DFT results

| Crystal | Symmetry | Case | experiment | Method | Remark | Atomic volume [Å³ per atom] |
|---|---|---|---|---|---|---|
| orthorhombic ZrCoZn intermetallic | #63 | +1.6% axial strain in the [001] direction | - | DFT (PBEsol) | - | 14.9 |
| B1 KF | - | under biaxial strain of +1.6% in the (111) plane | unstrained KF (Fm-3m): volume = 19.11 Å³/atom (diffraction) | HSE06 hybrid DFT | - | 19.8 |
| hexagonal sodium tin nitride (NaSnN) | #186 | - | volume = 17.44 Å³/atom (220 K, diffraction) | r²SCAN+rVV10 | - | 17.2 |
| orthorhombic ordered Ga0.4Al0.6P0.6As0.4 | #44 | at 3 GPa | - | PET-OMat-S (machine-learned potential) | - | 21.1 |
| tetragonal SrB2C2 | #127 | - | - | MS-B86bl | - | 12.2 |
| monoclinic H4SnP2F2 | #12 | under biaxial strain of -2% in the (001) plane | - | rVV10 | - | 14.4 |
| orthorhombic PdSe2F | #20 | - | - | SevenNet-0 (machine-learned potential) | - | 18.9 |
| AlB2-type TaB2 | P6/mmm | -2% uniaxial strain along [11-20] | unstrained TaB2 (P6/mmm): volume = 8.98 Å³/atom (diffraction) | DFT (PBEsol) | - | 9.0 |
| rhombohedral ordered In0.5Ga0.5N | #166 | under biaxial strain of +1.6% in the (10-10) plane | - | DFT (PBEsol) | - | 11.2 |
| orthorhombic Au3PS4 | #31 | - | - | OFR2 | doubtful: it relaxed to a cell whose proportions differ from the given one's by over 8% | 22.6 |
| orthorhombic B3AlP3As | #38 | at 3 GPa | - | MACE-MPA-0 (machine-learned potential) | - | 13.8 |
| tetragonal lanthanum copper phosphide (LaCuP) | #109 | - | - | r²SCAN+SOC | - | 20.0 |
| GaAl2P3 | P3m1 | - | - | DFT-LDA | - | 20.1 |
| rhombohedral CdIn2SiO6 | #146 | - | - | WC | - | 11.6 |
| tetragonal ordered Si0.125Ge0.875 | #115 | -1% axial strain in the [110] direction | - | PET-OMAD-S (machine-learned potential) | - | 22.3 |
| cubic lead sulfide (PbS2) | #227 | - | - | DFT-LDA | - | 24.1 |
| SrHfPd2 | P4/mmm | - | - | MACE-MPA-0 (machine-learned potential) | - | 22.0 |
| Ca2Mg2PAsI2 | P2/m | - | - | PET-MAD-S 1.6+D3(BJ) (machine-learned potential) | - | 27.3 |
| orthorhombic ordered Mg0.25Cd0.5Hg0.25Se | #38 | - | - | DFT (PBEsol) | - | 27.8 |
| cubic zirconium telluride (Zr3Te) | #223 | - | - | SCAN+rVV10 | - | 21.7 |
| cubic BN | - | under biaxial strain of +1.6% in the (110) plane | unstrained BN (F-43m): volume = 5.91 Å³/atom (diffraction) | PET-MAD-S 1.6 (machine-learned potential) | - | 6.0 |
| rhombohedral Sc2Co3Ga intermetallic | #166 | +0.5% axial strain in the [1-100] direction | - | PET-OMat-S (machine-learned potential) | - | 14.3 |
| CdMgZnSSe2 | Cc | -0.75% uniaxial strain along [010] | - | r2SCAN meta-GGA | - | 24.6 |
| monoclinic calcium magnesium gallium nitride (CaMg2Ga2N4) | #8 | - | - | r²SCAN+SOC | - | 12.5 |